SrPd (space group Cmcm, #63) by r2SCAN+rVV10 → ρ_calc 6.06 g cm⁻³, energy relative to competing phases -10 meV atom⁻¹, cohesion energy 3.77 eV/atom, total DOS at the Fermi energy 0.23 per eV per atom
CaZn2 (space group P63/mmc) by DFT (r2SCAN) → incompressibility 55 GPa
SrAg10Al2 (space group P4/nmm) by DFT (r2SCAN) → shear modulus μ 27 GPa, elastic modulus 75 GPa
GeTe2 (space group I-42d, #122) by r2SCAN+rVV10 → volume per atom 34 Å^3/atom
ZnAlAsSe (space group R3m) by DFT (r2SCAN) → incompressibility 70 GPa
TaAsTe (space group Immm) by r2SCAN+rVV10 → ΔEf -0.4 eV/atom
Ba3Sb2O6 (space group P-1, #2) by hybrid DFT (HSE06) → calculated minimum direct band gap 3.81 eV
Ni6SnTe2 (space group I-4m2, #119) by DFT (r2SCAN) → ΔEf -0.1 eV/atom
CaCrF5 (space group C2/c) by r2SCANh → calculated bandgap energy 4.5 eV
Sc3TiO6(0001) (space group R-3, #148) by DFT (r2SCAN) → specific surface energy 1.3 J/m^2
thortveitite-type Zn2V2O7 by DFT (r2SCAN) → volume per atom 12 Å^3/atom [observed: volume = 12.71 Å³/atom (diffraction)]
Heusler Ni2MnGe (space group Fm-3m) by DFT (r2SCAN) → shear modulus μ 35 GPa, elastic modulus 99 GPa
Ti2CuSb3 (space group P-4m2, #115) by DFT (r2SCAN) → shear modulus μ 54 GPa, elastic modulus 138 GPa
Cs4InI5 (space group I4, #79) by r2SCAN+rVV10 → volume per atom 53 Å^3/atom
NdFeRu(211) (space group Imma, #74) by DFT (r2SCAN) → work function 3.1 eV
TbPt3Zn2(10-14) (space group P6_3/mmc, #194) by DFT (r2SCAN) → work function 4.2 eV
kröhnkite-type Na2Cd(SO4)2·2H2O by r2SCAN+rVV10 → net magnetic moment μ 0.0 Bohr magnetons per atom
LiMgAlH6 (space group P321), species: H2, floor: H2 0.35 by r2SCANh → mean ΔE for complete H2 loss 0.65 eV per molecule, total releasable H2 content by weight 9.41 %
tetragonal Ba2MgSi2O7 by DFT (r2SCAN) → shear modulus μ 44 GPa, elastic modulus 113 GPa
Sc2BeSi(100) (space group P2_1/m, #11) by DFT (r2SCAN) → specific surface energy 1.1 J/m^2
Th2Al3Si (space group Pmm2, #25) by DFT (r2SCAN) → incompressibility 96 GPa
NbVB4 (space group P6/mmm, #191) by DFT (r2SCAN) → ρ_calc 6.09 g cm⁻³, energy relative to competing phases 15 meV atom⁻¹, cohesion energy 6.73 eV/atom, total DOS at the Fermi energy 0.37 per eV per atom
Ce3As2N2 (space group C2/m, #12) by DFT (r2SCAN) → ΔEf -1.6 eV/atom
beta-AgVO3 (space group Cm, #8) by DFT (r2SCAN) → shear modulus μ 18 GPa, elastic modulus 50 GPa